First-principles data

[DFT-r2SCAN] famatinite (Cu₃SbS₄), biaxially strained by +1% in the (001) plane: volume = 20 Å³/atom [expt.: unstrained Cu3SbS4 (I-42m): volume 19.55 Å³/atom (diffraction)]
[DFT-r2SCAN] FeMnNa₂F₆ [C2/m, no. 12] (remark: not the ground state; doubtful: it includes the strain energy of another functional's geometry): formation energy = -2.8 eV/atom
[DFT-PBE] CdP2SnS6, sheet (remark: doubtful: it includes the strain energy of another functional's geometry): formation energy = -0.4 eV/atom
[DFT-r2SCAN] B2 AuTi [Pm-3m, no. 221]: density of states within about 0.2 eV of the Fermi level = 1.735 states/eV per atom, mean Fermi velocity = 2.628 10⁵ m/s